LDA gives Co4Ga3Ge [No. 123] an average DOS within approximately ±0.2 eV of the Fermi level of 0.674 states/eV per atom, a spin polarization near the Fermi level of 16.87 % and a largest single-site spin moment (m_max) of 0.460 Bohr magnetons.
r²SCAN predicts that Ba2MgRh [No. 160] has a calculated energy gap of 0.00 eV.
r²SCAN predicts that Zr2Hf3Ir [No. 166] has a crystallographic density Dx of 11.85 g/cc, an avg. NN distance rNN of 2.799 Å, an a-axis lattice constant of 5.966 Å, a c lattice constant of 12.41 Å and a mean distance between the hafnium site and the 12 closest atoms of 3.081 Å.
optB86b-vdW gives stannite copper cadmium tin selenide (+1.5% uniaxial strain along [001]) a calculated energy gap of 0.00 eV. When unstrained Cu2CdSnSe4 (stannite, I-42m) is measured, the band gap is 0.94 eV (300 K, direct, average or recommended value).
HSE06 predicts that HfNb5 [No. 65] (at 7.5 GPa) has an average DOS within approximately ±0.2 eV of the Fermi level of 0.991 states/eV per atom.
HSE06+BSE predicts that Sr2TeBr2 [R-3m] (+1.5% uniaxial strain along [0001]) has an electron–hole binding energy of the lowest direct excitonic state of 0.457 eV, an E_opt (first bright exciton) of 3.477 eV and a n(589 nm) with excitonic effects of 2.202.
HSE06 gives Ga2B2AsPSb2 [No. 5] a volume of 19.5 Å³ per atom.
r²SCAN gives Al2B6N5P3 [No. 156] (-1.5% biaxial strain in the (0001) plane) a volume of 9.1 Å³ per atom.
r²SCAN predicts that Cd2MgSeTe2 [Cm] has an electron effective mass of 0.14 m_e.
PET-OMAD-S (machine-learned potential) gives WTaNb2C2 [No. 156] (remark: without LO-TO splitting) a highest-frequency Γ mode without LO–TO splitting of 662 cm⁻¹.
LDA predicts that Ge5SSeTe3 [No. 8] (-1% biaxial strain in the (001) plane) has a volume of 23.4 Å³ per atom.
r²SCAN predicts that Ba2Hg [I4/mmm] has a crystallographic density Dx of 5.754 g/cc, an avg. NN distance rNN of 3.566 Å, an a-axis lattice constant of 4.222 Å, a c lattice constant of 15.38 Å and a mean distance between the mercury site and the 8 closest atoms of 3.566 Å. Experiment gives Ba2Hg (I4/mmm) a = 4.2, c = 15.19 Å (diffraction).